We ran rev-vdW-DF2 on MnP-type platinum monogermanide (Pnma, #62) (remark: doubtful: it includes the strain energy of another functional's geometry) and found that its E_form is -0.44 eV atom⁻¹. Experimentally, it has a formation enthalpy of -91 kJ/mol (by direct synthesis calorimetry).